First-principles data

We ran PET-OMAD-S (machine-learned potential) on TeSe₃ [Cmmm, #65] and found that its volume per atom is 23.8 Å³/atom.

When Na6ZnSn2 (C2/m) is measured, the volume is 28.26 Å³/atom (293 K, diffraction). When Na6ZnSn2 [C2/m] is calculated with DFT (r2SCAN), the volume per atom is 28.0 Å³/atom.

We ran DFT-LDA on SnTiO₄ [Cmmm, #65] and found that its volume per atom is 10.9 Å³/atom.

We ran DFT (PBE) on Al₃YP₂N₂ [Cm, #8] and found that its volume per atom is 16.7 Å³/atom.

We ran PET-MAD-S 1.6 (machine-learned potential) on Mo₂W₂ScHf [Imm2, #44] and found that its volume per atom is 18.2 Å³/atom.

When Pt₄SiGe [I4₁/amd, #141] is calculated with PET-OMat-S (machine-learned potential), the volume per atom is 16.4 Å³/atom.

When chalcopyrite AlCuTe₂ is calculated with SevenNet-0 (machine-learned potential), the volume per atom is 28.0 Å³/atom.

Experiment gives Cu (Fm-3m) a volume of 11.50 Å³/atom (diffraction). When Cu [Fm3̄m, #225] is calculated with SevenNet-0 (machine-learned potential), the volume per atom is 11.8 Å³/atom.

When NbAs (I41md) is measured, the volume is 17.39 Å³/atom (diffraction). When NbAs [I41md] is calculated with DFT (PBEsol), the volume per atom is 17.1 Å³/atom.

When GaAlSb₂ [P3m1, #156] is calculated with DFT (PBEsol), the volume per atom is 28.8 Å³/atom.

We ran DFT (PBE) on AuCoGe₂ [Pmn2₁, #31] and found that its volume per atom is 16.0 Å³/atom.

We ran DFT (PBEsol) on Ni₂CoFe [Pmmm, #47] and found that its volume per atom is 10.6 Å³/atom.

When SnSiGe2 [Imm2] is calculated with DFT (PBE), the volume per atom is 25.8 Å³/atom.

Experiment gives TiSb2 (I4/mcm) a volume of 21.51 Å³/atom (293 K, diffraction). When TiSb₂ [I4/mcm, #140] is calculated with DFT (PBEsol), the volume per atom is 21.0 Å³/atom.

As measured, SnHf (P213) has a volume of 21.88 Å³/atom (diffraction). We ran DFT (PBEsol) on SnHf [R3̄m, #166] and found that its volume per atom is 21.6 Å³/atom.

When SnZn₂SiN₄ [Pc, #7] is calculated with PET-OMAD-S+D3(BJ) (machine-learned potential), the volume per atom is 11.5 Å³/atom.

When MoWO₆ [Cmm2, #35] is calculated with PET-OMAD-S (machine-learned potential), the volume per atom is 14.0 Å³/atom.

Experiment gives InAs (F-43m) a volume of 27.79 Å³/atom (diffraction). We ran DFT (r2SCAN) on wurtzite InAs [P6₃mc, #186] and found that its volume per atom is 28.5 Å³/atom.

When Hf₃ZrO₈ [Pmm2, #25] is calculated with DFT-LDA, the volume per atom is 20.2 Å³/atom.

When Al₄AgNi₃ [Cmmm, #65] is calculated with DFT-LDA, the volume per atom is 12.3 Å³/atom.

We ran PET-OMat-S (machine-learned potential) on AlGaAsSb [P3m1, #156] and found that its volume per atom is 26.7 Å³/atom.

We ran PET-OMAD-S (machine-learned potential) on AlInS₃ [Cc, #9] and found that its volume per atom is 23.8 Å³/atom.

When CdHgTe2 [R3m] is calculated with Stillinger-Weber (force field), the volume per atom is 33.8 Å³/atom.

When SnGeN2 [Ima2] is calculated with PET-OMat-S (machine-learned potential), the volume per atom is 14.4 Å³/atom.

When ZrTiHf₂O₈ [Amm2, #38] is calculated with PET-MAD-S 1.6 (machine-learned potential), the volume per atom is 10.9 Å³/atom.

When MoWS₃Te [Pmn2₁, #31] is calculated with MACE-MPA-0+D3(BJ) (machine-learned potential), the volume per atom is 19.7 Å³/atom.

We ran PET-OMat-S (machine-learned potential) on Co₃FeMn₂P₃ [Amm2, #38] and found that its volume per atom is 11.2 Å³/atom.

When Ca₆Ge₂SO [Fm3̄m, #225] is calculated with SevenNet-0 (machine-learned potential), the volume per atom is 24.8 Å³/atom.

Measurements on Ta2FeO6 (P42/mnm) find a volume of 11.58 Å³/atom (diffraction). When trirutile Ta₂FeO₆ is calculated with PET-OMat-S (machine-learned potential), the volume per atom is 12.0 Å³/atom.

When GaInS₂ [R3m, #160] is calculated with DFT-LDA, the volume per atom is 22.6 Å³/atom.

Experimentally, TaInO4 (P2/c) has a volume of 11.98 Å³/atom (diffraction). When TaInO₄ [Cmc2₁, #36] is calculated with DFT (PBEsol), the volume per atom is 12.9 Å³/atom.

When HfTaN2 [P-6m2] is calculated with DFT-LDA, the volume per atom is 10.6 Å³/atom.